Calculated properties

MgCN2 [No. 166] by the RPA on the volume (on r²SCAN's orbitals) → volume in the random-phase approximation 10.86 A^3/atom
Ba2BiSbO6 [Fm-3m] by the RPA on the volume (on r²SCAN's orbitals) → volume in the random-phase approximation 15.67 A^3/atom; vs lab value: volume = 15.79 Å³/atom (diffraction)